DFT results

Within revPBE0, Mg3Zn3S2Se4 (Cm) (+2% uniaxial strain along [010]) is found to have a calculated minimum direct energy gap of 3.749 eV.
Within SevenNet-l3i5 (machine-learned potential), KNaMg2Ge4O10F2 (C2/m) is found to have a modulus of rigidity (Hill average) of 22.00 GPa, a Young's modulus (Voigt–Reuss–Hill average) of 56.26 GPa, a Poisson's ratio (Voigt–Reuss–Hill average) of 0.279, a polycrystalline longitudinal sound velocity of 4.515 km s⁻¹, a S-wave velocity of the polycrystalline material of 2.502 km s⁻¹ and a θD^el of 343.0 K.
intermetallic W2MoPt (P4/mmm) was studied in DFT (LDA), where its heat of formation equals -0.1 eV/atom.
Within PET-MAD-S 1.6 (machine-learned potential), Ta3C2Si (P63/mmc) is found to have a mean atomic volume of 13 Å³ per atom.
intermetallic CoPt2Al4 (R-3m) (+1.2% biaxial strain in the (0001) plane) was studied in DFT-r2SCAN, where its strain component in the direction normal to (0001) equals -0.834 %.
Within DFT-PBEsol, InAsO4 (indium(III) arsenate) (I41/amd) is found to have a heat of formation of -1.4 eV/atom. In the lab, InAsO4 (phase not stated) shows a formation enthalpy of -233.8 kcal/mol (298 K).
Within BEEF-vdW, CuSn2Sb (copper tin antimonide) (R3m) (remark: doubtful: it includes the strain energy of another functional's geometry) is found to have a heat of formation of 0.1 eV/atom.
Within DFT-PBEsol, SrGeSeO6 (P312) is found to have a total (electronic + ionic) dielectric constant of 10.
Within HISS+SOC, InGa2Al3As6 (P3m1) is found to have a calculated band gap of 1.4 eV.
Lu3C2 (P-3m1) (on the lattice of Y3C2) was studied in rev-vdW-DF2, where its density of states N(E) averaged over approximately EF ± 0.2 eV equals 0.405 states/eV per atom.
Within DFT-PBEsol, Ag2PbSnCl6 (silver lead tin chloride) (R3) is found to have a total (electronic + ionic) dielectric constant of 21.
NiAs-type aluminium phosphide (P63/mmc) (at 2 GPa) was studied in DFT-HSE06, where its calculated band gap equals 0.0 eV. In experiments on AlP (F-43m) at ambient pressure, the band gap is 2.5 eV (4 K, excitonic edge of the indirect gap).
Within MACE-MPA-0+D3(BJ) (machine-learned potential), ordered AlTe0.5Se0.5 (R3m) is found to have a modulus of rigidity (Hill average) of 16.24 GPa, a Young's modulus (Voigt–Reuss–Hill average) of 41.20 GPa, a C11 of 69.09 GPa, a C12 of 23.26 GPa, a C13 of 15.97 GPa and a C33 of 35.26 GPa.
Within EAM (force field), Ni2CuAl2 (P3m1) is found to have a C44 of 17.91 GPa, a Poisson's ratio (Voigt–Reuss–Hill average) of 0.420, a polycrystalline longitudinal sound velocity of 4.865 km s⁻¹, a S-wave velocity of the polycrystalline material of 1.807 km s⁻¹ and a θD^el of 247.5 K.
Within DFT-r2SCAN, CaHgCl2 (calcium mercury chloride) (R-3m) is found to have an average electron effective mass of 0.45 m₀.
wurtzite boron phosphide (+1.5% biaxial strain in the (11-20) plane) was studied in DFT-PBEsol, where its wavenumber of the lowest-lying optical phonon at the Brillouin zone centre (negative if imaginary) equals 212.5 1/cm.
intermetallic LiNi2Au9 (P-3m1) was studied in DFT-PBEsol (remark: without LO-TO splitting), where its maximum zone-center phonon frequency (no LO-TO splitting) equals 316 1/cm.
Within DFT-PBEsol, Ti3ZnCo2 (P4/mmm) is found to have a C33 of 195.4 GPa, a C44 of 61.62 GPa, a Poisson's ratio (Voigt–Reuss–Hill average) of 0.364, a polycrystalline longitudinal sound velocity of 5.855 km s⁻¹, a S-wave velocity of the polycrystalline material of 2.706 km s⁻¹ and a θD^el of 382.4 K.
Within DFT-HSE06, In3AlAsSb3 (Amm2) is found to have a heat of formation of -0.3 eV/atom.
TiO2 (titania) (Pna21) (+2% uniaxial strain along [010], other dimensions held) was studied in MVS, where its calculated minimum direct energy gap equals 3.868 eV. When unstrained TiO2 (anatase, I41/amd) is measured, the smallest direct gap is 3.5 eV.
Within DFT-r2SCAN, hexagonal Pd2Ge (P-62m) is found to have a heat of formation of -0.5 eV/atom.
intermetallic BaPdZnIn (R3m) was studied in PET-MAD-S 1.6 (machine-learned potential), where its mean atomic volume equals 27 Å³ per atom.
In2S2BrI (Cm) was studied in rVV10, where its B0 equals 21 GPa.
Within DD-RSH-CAM, AlB5N6 (P3m1) (at 2.5 GPa) is found to have a calculated band gap of 5.6 eV.
Within PET-OMat-S (machine-learned potential), intermetallic Hf4IrAu (P4/mmm) (+3% uniaxial strain along [001], other dimensions held) is found to have a wavenumber of the lowest-lying optical phonon at the Brillouin zone centre (negative if imaginary) of 57.90 1/cm.
tetragonal zircon BVO was studied in DFT-PBEsol (remark: doubtful: two programs disagree under PBEsol), where its total (electronic + ionic) dielectric constant equals 39. As measured, BiVO4 (monoclinic scheelite) has a static permittivity of 68 (ceramic, at microwave frequency).
Within DFT-r2SCAN, ordered Ge0.3Si0.7 (Imm2) (+0.5% uniaxial strain along [010]) is found to have a strain energy per atom of 0.266 meV per atom and an axial stress under uniaxial loading (tensile positive) of 0.816 GPa.
Ca3Zn2Ga (P4/mmm) was studied in DFT-HSE06 (remark: without LO-TO splitting), where its maximum zone-center phonon frequency (no LO-TO splitting) equals 183 1/cm.
FeInF6 (iron indium fluoride) (R-3) was studied in DFT-r2SCAN (remark: not the ground state; doubtful), where its harmonic average of the effective mass of holes over crystal directions equals 2.002 m₀.
Within DFT-PBEsol, intermetallic NbIrCuAl (F-43m) (remark: without LO-TO splitting) is found to have a maximum zone-center phonon frequency (no LO-TO splitting) of 284 1/cm.
Within HISS, Zr2BiSb (zirconium bismuth antimonide) (R3m) (-1.5% uniaxial strain along [0001]) is found to have a mean atomic volume of 25 Å³ per atom.
Within DFT (LDA), YAgSSe (R-3m) (remark: doubtful: it includes the strain energy of another functional's geometry) is found to have a relative energy E_rel (reference: P21 structure) of 40.02 meV per atom.